At the PBEsol level, hcp Mg [P63/mmc] (at 0.5 GPa) shows an elastic constant C33 of 73.13 GPa, an elastic constant C44 of 19.50 GPa, a Poisson's ratio (Hill average) of 0.276, a longitudinal speed of sound in a polycrystal of 6.120 km/s, a transverse speed of sound in a polycrystal of 3.402 km/s and an elastic Debye temperature of 401.3 K. Experiment gives Mg (P63/mmc) a Poisson's ratio of 0.291 (293 K, isotropic aggregate). Experiment gives Mg (P63/mmc) at ambient pressure a C33 of 64.7 GPa, a longitudinal speed of sound of 5823 m/s (293 K), a transverse speed of sound of 3170 m/s, or 3.17 km/s and a Debye temperature of 330 K (average value). Experiment gives Mg (hexagonal, P63/mmc) at ambient pressure a C44 of 16.3 GPa (single crystal, 298 K, adiabatic).

At the PBEsol level, strontium palladium germanide (SrPd2Ge2) [I4/mmm] shows an elastic constant C33 of 120.2 GPa, an elastic constant C44 of 40.73 GPa, a Poisson's ratio (Hill average) of 0.325, a longitudinal speed of sound in a polycrystal of 4.155 km/s, a transverse speed of sound in a polycrystal of 2.114 km/s and an elastic Debye temperature of 262.2 K.

According to PBEsol, PbFCl-type BaFI has an elastic constant C33 of 34.86 GPa, an elastic constant C44 of 21.39 GPa, a Poisson's ratio (Hill average) of 0.284, a longitudinal speed of sound in a polycrystal of 3.170 km/s, a transverse speed of sound in a polycrystal of 1.742 km/s and an elastic Debye temperature of 190.3 K. In experiments on it, the C33 is 31.9 GPa (sound velocities) and the C44 is 19.2 GPa (sound velocities).

At the PBEsol level, CuAu-ordered Ga2PAs shows an elastic constant C33 of 122.2 GPa, an elastic constant C44 of 60.46 GPa, a Poisson's ratio (Hill average) of 0.244, a Vickers hardness (empirical estimate) of 7.215 GPa, a longitudinal speed of sound in a polycrystal of 5.438 km/s and a transverse speed of sound in a polycrystal of 3.164 km/s.